First-principles data

1. rhombohedral Y5Ca3As4 (space group R-3m), NM calculation: DFT (r2SCAN) atomic volume 31.3 Å³/atom
2. cubic RuLa (space group Pm-3m): r²SCAN+rVV10 atomic volume 22.0 Å³/atom
3. orthorhombic AuKS5 (space group Ibam): r²SCAN+rVV10 atomic volume 24.3 Å³/atom; vs observed: volume 24.59 Å³/atom (diffraction)
4. Cs2Pd3S4 (space group Fmmm): r²SCAN+rVV10 atomic volume 25.9 Å³/atom; vs observed: Cs2Pd3S4 (C2/m): volume 25.94 Å³/atom (diffraction)
5. BaHg2F6 (space group I4/mmm): DFT (r2SCAN) atomic volume 15.9 Å³/atom
6. triclinic Si7AsH7 (space group P1): r²SCAN+rVV10 atomic volume 15.3 Å³/atom
7. orthorhombic ScCdKTe3 (space group Cmcm): DFT (r2SCAN) atomic volume 33.0 Å³/atom
8. Li5Mg3Pd5Ge5 (space group R3m): DFT (PBEsol) atomic volume 15.3 Å³/atom
9. orthorhombic PdMg2Sr (space group Cmcm): DFT (r2SCAN) atomic volume 25.4 Å³/atom
10. SrZnSnSe4 (space group I222): r²SCAN+rVV10 atomic volume 27.6 Å³/atom
11. tetragonal NH4Br: r²SCAN+D4 atomic volume 10.9 Å³/atom; vs observed: volume 11.70 Å³/atom (diffraction)
12. cubic IrNaK2F6 (space group Fm-3m): r²SCAN+rVV10 atomic volume 14.4 Å³/atom